DFT results

crystal; space group; case; method; result; experiment
As₂Cu₄Sr; No. 166; -; MS2; calculated VBM–CBM gap 0.00 eV; -
Fe₂Mn; No. 12; -0.75% isotropic strain within the (001) plane; GGA-PBEsol; "distance from iron to the furthest atom in its first coordination sphere 2.470 Å; lattice strain perpendicular to the (001) planes 0.479 %"; -
N₈Si₅Zr; No. 6; -2.4% isotropic strain within the (100) plane; GFN1-xTB (tight binding); "energy difference ΔE with respect to the unstrained lattice 10.59 meV atom⁻¹; direction-averaged in-plane stress σ_ip (positive for tension) -5.997 GPa"; -
tin telluride (SnTe); -; two-dimensional crystal; optB86b-vdW; calculated VBM–CBM gap 0.67 eV; -
silver plumbite (Ag₂PbO₂); No. 15; uniaxial strain ∥ [100]: -2%; PET-MAD-S 1.6 (machine-learned potential); "energy difference ΔE with respect to the unstrained lattice 0.853 meV atom⁻¹; σ (uniaxial, tension positive) -0.753 GPa"; -
BaAl2ZrO6; R32; at 2 GPa; GLLB-SC; calculated lowest direct band-gap energy E_dir 5.621 eV; -
TaMo3S8; Imm2; -2.25% biaxial strain in the (010) plane, other dimensions held; r2SCAN+D3(BJ); "nearest-neighbor distance averaged over all atoms 2.396 Å; minimum first-shell distance around Ta 2.416 Å; distance from tantalum to the furthest atom in its first coordination sphere 2.425 Å"; -
GeSi3C3Sn; P3m1; -; DFT-LDA; density of electronic states g(E) within roughly 0.2 eV on either side of the Fermi level 0.221 states/eV per atom; -
face-centered cubic platinum; -; -; GGA-PBE; "density of electronic states g(E) within roughly 0.2 eV on either side of the Fermi level 1.884 states/eV per atom; average Fermi velocity 4.061 10⁵ m/s; G_Hill 58.68 GPa; Hill Young's modulus E_H 163.3 GPa; C11 311.2 GPa; C12 220.0 GPa"; shear modulus 64 GPa (approximate, depends on sample preparation), Young's modulus 168 GPa (293 K), C11 348.7 GPa (single crystal, 300 K, inelastic X-ray scattering), C12 250.7 GPa (fcc, 298 K)
O₈ScSi₂Ta; No. 119; uniaxial strain ∥ [001]: -1%; GGA-PBE; "m_h* (harmonic average over directions) 2.315 m_0; energy difference ΔE with respect to the unstrained lattice 1.210 meV atom⁻¹; σ (uniaxial, tension positive) -3.709 GPa"; -
hexagonal diamond silicon; -; -; GGA-PBE; "longitudinal wave speed c_L in a polycrystal 8.653 km s⁻¹; transverse acoustic velocity v_T in polycrystalline form 5.189 km s⁻¹; Debye temperature Θ_D from the average sound velocity 624.4 K"; "Si (Fd-3m): longitudinal speed of sound 9.1 km/s; Si (diamond, Fd-3m): transverse speed of sound 5845 m/s (298 K), Debye temperature 650 K"
MoSeTe; No. 160; -; PBE+D3(BJ); m_h* (harmonic average over directions) 1.065 m_0; -
zirconia (ZrO₂); No. 137; -1.2% isotropic strain within the (001) plane; GGA-PBEsol; "unit-cell parameter a 3.544 Å; unit cell dimension c 5.205 Å; calculated density 6.261 g cm⁻³; nearest-neighbor distance averaged over all atoms 2.065 Å; minimum first-shell distance around Zr 2.065 Å; distance from zirconium to the furthest atom in its first coordination sphere 2.065 Å"; unstrained ZrO2 (tetragonal, P42/nmc): a = 5.11 Å (face-centred fluorite-type cell), density 6.1 g/cm³ (high-temperature form)
AgBiLi₂; No. 216; -; DFT-LDA; density of electronic states g(E) within roughly 0.2 eV on either side of the Fermi level 0.075 states/eV per atom; -
diamond-cubic Ge; Fd-3m; -; HSEsol; calculated VBM–CBM gap 0.19 eV; -
TiCSi2O8; P3; -; MACE-MPA-0+D3(BJ) (machine-learned potential); ΔE_f -2.50 eV atom⁻¹; -